1. SnPb3CGe3 (P3m1): WC (remark: doubtful: it includes the strain energy of another functional's geometry) ΔH_f 0.65 eV atom⁻¹
2. Rb3NaH4Po4 (Imm2, orthorhombic): HISS (remark: doubtful) calculated E_g^dir 0.944 eV
3. Mg2SnO4 (Pbam): SOGGA average high-frequency dielectric constant 3.600, isotropically averaged refractive index n(λ → ∞) 1.897
4. GePTe3 (R-3), -3% biaxial strain in the (0001) plane: vdW-DF3-opt2 E_strain 13.73 meV per atom, ⟨σ_∥⟩ (tension positive) -2.573 GPa
5. MnP-type nickel germanide, -3% uniaxial strain along [010]: SevenNet-0 (machine-learned potential) cell volume per atom 13.6 A^3/atom; vs experiment: unstrained NiGe (Pnma): volume = 13.40 Å³/atom (diffraction)
6. Ga4TeSeS2 (Cm, monoclinic), +1% biaxial strain in the (100) plane: HSE06+D3(BJ) cell volume per atom 24.2 A^3/atom
7. Mg6AuAg (I4/mmm, tetragonal): MN12-L DOS within ~0.2 eV of E_F 0.313 states/eV per atom
8. BeCd5Te6 (R3): r2SCAN meta-GGA calculated density 5.647 g/cc, mean NN distance 2.678 angstrom, cell length a 7.819 angstrom, c 22.27 angstrom, Be-site bond length averaged over the 4 nearest neighbours 2.503 angstrom